| formula | symmetry | theory | atomic volume [Å³ per atom] | measured |
|---|---|---|---|---|
| LaBr2 (lanthanum dibromide) | R3m, No. 160 | optB88-vdW | 34 | LaBr2 (P63/mmc): volume 33.71 Å³/atom (diffraction) |
| KAuS | Cmcm | GGA-PBEsol | 27 | volume 26.89 Å³/atom (diffraction) |